Mo2STe3 (Pmn21) / mTASK / calculated bandgap 1.0 eV
intermetallic LaPtPdIn (#187) / DFT-HSE06 / calculated bandgap 0.0 eV
cesium nickel iodide CsNiI₃ (#194), (101̄0) face, film 20.5 angstroms in thickness / r²SCAN+rVV10 (remark: not the ground state) / calculated bandgap 1.2 eV; vs observed: bulk CsNiI3 (P63/mmc): optical gap 1.47 eV (powder, diffuse reflectance)
intermetallic Rb₂CaSn (#63) / DFT-HSE06 / calculated bandgap 0.0 eV
NiCo₃Se₂S₆ (#12) / PBEsol+DMFT / calculated bandgap 0.0 eV
yttrium iron palladium silicide YFePdSi₂ (#119), (1 0 0) face, film 9.9 angstroms in thickness / HISS / calculated bandgap 0.0 eV
SrGaAlSe4 (P4/nbm), (101) surface, 7.2 Å film / DFT-HSE06 / calculated bandgap 2.9 eV
Cs5CuBi2 (R-3m), (10-10) surface, 5.6 Å film / HSEsol (remark: doubtful: the gap is so narrow that the bands may be crossed or inverted) / calculated bandgap 0.1 eV